First-principles data

[HSE06] Ga2 Hf6 Ni1 in P-62m, No. 189: formation energy = -0.4 eV/atom
[optB86b-vdW] Ti3Te4 in R-3m: magnetic moment = 0.5 μB/atom
[r²SCAN] Ga2Al3P2N3 in R3m: density of states within about 0.2 eV of the Fermi level = 0.059 states/eV per atom
[rVV10] Br2 Cl1 I1 in C2/m, No. 12: volume = 32 Å³/atom
[r2SCAN+D3(BJ)] Br1 Cl1 I4 in P1, No. 1: volume = 41 Å³/atom
[rVV10] 1T-niobium(IV) telluride: volume = 28 Å³/atom [measured: NbTe2 (C2/m): volume = 26.20 Å³/atom (diffraction)]
[r²SCAN] C1 N3 Ta4 in Pmm2, No. 25: density of states within about 0.2 eV of the Fermi level = 0.404 states/eV per atom
[r²SCAN] ScInCO in P63mc: hole mass (harmonic mean over directions) = 0.624 m_e
[r²SCAN] TiNbAu in P4/nmm, at 8 GPa (remark: without LO-TO splitting): highest zone-center phonon = 266 cm-1
[r2SCAN+SOC] Sc8CuRuRh2 in I4/mmm: density of states within about 0.4 eV of the Fermi level = 0.988 states/eV per atom
[PET-MAD-S 1.6 (machine-learned potential)] Ag1 N1 Sr6 in C2/m, No. 12: lowest optical phonon at the zone centre (negative if imaginary) = 38.01 cm⁻¹
[r2SCAN+D4] Cd1 Mg1 O3 Zn1 in P-3m1, No. 164, -1% uniaxial strain along [0001] (remark: without LO-TO splitting): highest zone-center phonon = 621 cm-1
[r²SCAN] Ag2 Se1 Te2 Ti1 in Cmc2_1, No. 36, on the lattice of Ag2SnSeTe2: mean distance to the nearest neighbour = 2.643 Å, mean distance from the Ti site to its 4 nearest neighbours = 2.556 Å
[MACE-MPA-0 (machine-learned potential)] Au2 C1 Ti2 in R-3m, No. 166 (remark: without LO-TO splitting): highest zone-center phonon = 468 cm-1
[MACE-MPA-0 (machine-learned potential)] Ag1 Br6 Cs2 Y1 in Fm-3m, No. 225: formation energy = -1.7 eV/atom
[r²SCAN] CoAuCu in P3m1, +1% biaxial strain in the (11-20) plane: lowest optical phonon at the zone centre (negative if imaginary) = 57.51 cm⁻¹